With GAM, we obtain for C2 N2 Nb3 Ru1 (P3m1) (on the lattice of TaNb3C2N2) a density of states within about 0.2 eV of the Fermi level of 0.495 states/eV per atom. With DFT (PBEsol), we obtain for Al5 Cr2 Cu4 In3 (C2) a formation energy of 0.08 eV per atom. With PET-OMat-S (machine-learned potential), we obtain for Hg4AgCuAl2 (R-3m) a formation energy of 0.20 eV per atom. With r2SCAN+D3(BJ), we obtain for Se1 Si1 Ta2 Te1 (P3m1) (-2% uniaxial strain along [1-100]) a volume of 21.3 Å³ per atom. With TM, we obtain for Al3 Co4 W1 (I4/mmm) a formation energy of -0.43 eV per atom. Calculations on Cs1 F6 Ga1 Hg1 (P312) with HSE06 hybrid DFT yield a calculated band gap of 5.18 eV. With DFT (PBEsol), we obtain for LuNi7O12 (Im-3) a calculated band gap of 0.00 eV. With DFT (PBEsol), we obtain for Co4Pt6Ni2CuAu3 (P1) a lattice constant a of 4.608 Å, a lattice constant b of 5.433 Å, a lattice constant c of 9.603 Å, a density of 16.57 g/cm³ and a mean distance to the nearest neighbour of 2.537 Å. With optB86b-vdW, we obtain for Au3 Mn1 (I4/mmm) (remark: not the ground state) a net magnetic moment of 1.07 μB per atom. Calculations on W3Se2Te4 (P3m1) (+1.6% uniaxial strain along [1-100]) with SCAN (remark: doubtful: the gap is so narrow that the bands may be inverted) yield a hole mass (harmonic mean over directions) of 0.583 m_e. With PET-OMat-S (machine-learned potential), we obtain for Ru1 V1 (Imma) a bulk modulus of 234 GPa. Calculations on Al4 Cd1 Ir4 Li3 Rh4 (P-43m) with DFT (PBEsol) (remark: doubtful) yield a density of states within about 0.4 eV of the Fermi level of 0.615 states/eV per atom. Calculations on Al2 In4 N1 Sb5 (Pm) with r2SCAN meta-GGA yield a volume of 29.3 Å³ per atom. With DFT-LDA, we obtain for C4 Mo1 Si2 Ta1 (P3m1) a volume of 11.7 Å³ per atom. With DFT (PBEsol), we obtain for carbon dioxide (P6322) a volume of 8.8 Å³ per atom. In experiments on CO2 (Pa-3), the volume is 14.82 Å³/atom (150 K, diffraction). Calculations on lead bromochloride (Cmmm) with GW (G0W0 from PBE) yield a calculated band gap of 3.89 eV. Calculations on Ga1 In1 S3 (Cmc21) (-2.4% biaxial strain in the (010) plane) with rev-vdW-DF2 yield a calculated smallest direct gap of 1.898 eV. Experimentally, unstrained Ga1 In1 S3 (P61) has a band gap of 2.73 eV (imaging spectroscopic ellipsometry). With DFT (PBEsol), we obtain for Mo1 Ti1 V4 (F-43m) a longitudinal speed of sound in a polycrystal of 5.954 km/s, a transverse speed of sound in a polycrystal of 2.250 km/s and an elastic Debye temperature of 315.1 K. With HISS, we obtain for Rh2RuAl4 (R3m) (-1% biaxial strain in the (0001) plane) an energy relative to the unstrained cell of 2.965 meV/atom and a mean in-plane stress, positive in tension of -3.433 GPa. Calculations on Mn1 Ta5 (Cmmm) with SevenNet-l3i5 (machine-learned potential) yield a volume of 17.2 Å³ per atom. Calculations on C10H8N2 (P21/c) (at 3 GPa) with r2SCAN+rVV10 yield a hole mass (harmonic mean over directions) of 2.442 m_e. Calculations on ditungsten trinitride (P63/mmc) (at 1.5 GPa) with DFT-LDA yield a calculated band gap of 0.00 eV. With N12-SX, we obtain for Na2YSbTe4 (P2/m) (remark: doubtful) a mean electron effective mass of 0.20 electron masses. With r2SCAN meta-GGA, we obtain for Ga1 Si1 Ti6 (P-6m2) a density of states within about 0.2 eV of the Fermi level of 0.630 states/eV per atom. Calculations on MgPd2Ga (Fm-3m) with HSE06 hybrid DFT yield a bulk modulus of 128 GPa. Calculations on PtSiGe (Imma) with DFT (PBEsol) yield a formation energy of -0.41 eV per atom. Calculations on Nb1 Se4 W1 (Pm) with HSE06+D3(BJ) yield a density of states within about 0.2 eV of the Fermi level of 0.306 states/eV per atom. Calculations on Ge1 Pb1 Se4 Sr1 (Ama2) (+1.2% shear strain between [100] and [010]) with HSE06 hybrid DFT yield an onset of strong absorption (10 per μm) of 2.851 eV, a reflectance at 589 nm of 24.82 %, a refractive index at 589 nm of 2.985, an extinction coefficient at 589 nm of 0.000, a refractive index at 193 nm of 2.046 and an extinction coefficient at 193 nm of 1.958. Calculations on As4 Be1 Mg1 Si2 (I-4) (-2% biaxial strain in the (001) plane) with LAK yield a volume of 21.2 Å³ per atom. With DFT (PBEsol), we obtain for C2 Ga1 Hf4 Te1 (P-6m2) a volume of 16.6 Å³ per atom. Calculations on BaSrZr3O8 (Cm) with DFT (PBEsol) (remark: without LO-TO splitting) yield a highest zone-center phonon frequency of 638 cm⁻¹. With PET-OMAD-S (machine-learned potential), we obtain for Ge1 Nb1 Si2 W2 (Amm2) a formation energy of 0.02 eV per atom.